DFT results

With vdW-DF-C09, we obtain for Sr₆TeS₄Se in #12 (P = 0.5 GPa) a theoretical minimum direct band gap of 2.545 eV.

Calculations on MgRb₂Br₂Cl₂ in #139 (using the Cs₂MgBr₂Cl₂ cell parameters) with HSE06 yield a theoretical minimum direct band gap of 5.343 eV.

With rev-vdW-DF2, we obtain for CuAsSeTe in #166 (remark: doubtful: the gap is so narrow that the bands may be crossed or inverted) a theoretical minimum direct band gap of 0.353 eV.

Calculations on In4AlP4As in R3m with PBEsol yield a theoretical minimum direct band gap of 0.472 eV.

With HSE06, we obtain for ScAgS₂O₈ in #12 a theoretical minimum direct band gap of 5.185 eV and a median ħω of optical transitions of 13.01 eV.

Calculations on CH₄N₂O in #18 (P = 0.5 GPa) with RS-DDH yield a theoretical minimum direct band gap of 9.090 eV.

Calculations on CdCu₂GeTe₄ in #121 with CAM-B3LYP yield a theoretical minimum direct band gap of 2.955 eV.

With PBEsol+D3(BJ), we obtain for HI3 in P21/m (at 1.5 GPa) a theoretical minimum direct band gap of 0.374 eV.

With GW (G0W0 from r2SCAN), we obtain for K₄CuAgSbBi in #8 (ε_[001] = +0.5%, uniaxial) a theoretical minimum direct band gap of 1.967 eV.

With GW (G0W0 from r2SCAN), we obtain for magnesium antimonate (MgSb₂O₆) in #162 a theoretical minimum direct band gap of 4.982 eV. When MgSb2O6 (P42/mnm) is measured, the optical gap is 4.05 eV (the middle of three measurements from 3.86 to 4.3 eV, at an unstated temperature).

With LDA, we obtain for C₂HgN₂Te₂ in #12 a theoretical minimum direct band gap of 1.422 eV.

Calculations on NiN₄H₆O₄ in #12 (P = 2 GPa) with revPBE0 yield a theoretical minimum direct band gap of 4.501 eV and a median ħω of optical transitions of 10.91 eV.

Calculations on PtZnLa₂O₆ in #12 with evGW0@PBEsol yield a theoretical minimum direct band gap of 3.430 eV.

Calculations on Cu₃ClI₂ in #44 with PBEsol+D3(BJ) yield a theoretical minimum direct band gap of 1.379 eV.

With r2SCAN+rVV10+SOC, we obtain for Zn₅Mg₃S₆Te₂ in #156 a theoretical minimum direct band gap of 0.634 eV.

With LAK, we obtain for a 2D slab of ScSbSe₃ (isotropic in-plane strain of -0.8%) a theoretical minimum direct band gap of 1.711 eV.

With PBEsol, we obtain for Cd₅SSeTe₃ in #160 ((0001)-plane biaxial strain: +3%) a theoretical minimum direct band gap of 0.257 eV.

Calculations on NaLiSO₄ in #82 with TASK yield a theoretical minimum direct band gap of 9.045 eV.

Calculations on Al₂Na₂As₃ in #14 with LDA yield a theoretical minimum direct band gap of 1.150 eV.

Calculations on CdAuKS₂ in #13 (using the KAuCdSe₂ cell parameters) with r2SCAN yield a theoretical minimum direct band gap of 2.675 eV.

With r2SCAN, we obtain for Bi₂PbBa₂ in #36 a theoretical minimum direct band gap of 0.546 eV.

Calculations on Zr₂LaNaO₆ in #146 with sX-LDA yield a theoretical minimum direct band gap of 5.453 eV.

Calculations on In4B3P7 in Imm2 (at 3 GPa) with PBEsol yield a theoretical minimum direct band gap of 0.275 eV.

Calculations on KHSO₃ in #2 (using the KHSeO₃ cell parameters) with r2SCAN yield a theoretical minimum direct band gap of 5.447 eV.

With HSE06, we obtain for ordered LiBr₀.₅I₀.₅ in #123 a theoretical minimum direct band gap of 5.585 eV.

With HSE06, we obtain for bismuth indate (BiInO₃) in #62 a theoretical minimum direct band gap of 3.812 eV.

With B1WC, we obtain for caesium lead iodide (CsPbI₃) in #63 a theoretical minimum direct band gap of 3.241 eV.

With HSE06, we obtain for Tl₂ScYSe₄ in #10 a theoretical minimum direct band gap of 1.622 eV.

With HSEsol, we obtain for ZnCdPb₂O₂S₂ in #156 a theoretical minimum direct band gap of 2.753 eV.

With HSE06+D3, we obtain for Hf4SnS3Se7 in P3m1 (+1.6% uniaxial strain along [1-100]) a theoretical minimum direct band gap of 1.862 eV, a strain energy of 2.230 meV per atom and a uniaxial tensile stress (negative in compression) of 1.857 GPa.

With LDA, we obtain for tantalum(V) oxide (Ta₂O₅) in #65 (optimized from a Cmmm geometry) a theoretical minimum direct band gap of 2.732 eV. When Ta2O5 (Amm2) is measured, the band gap is 4.0 eV (powder, diffuse reflectance).

With LDA+SOC, we obtain for InAsS in #12 (using the InSbS cell parameters) a theoretical minimum direct band gap of 0.735 eV.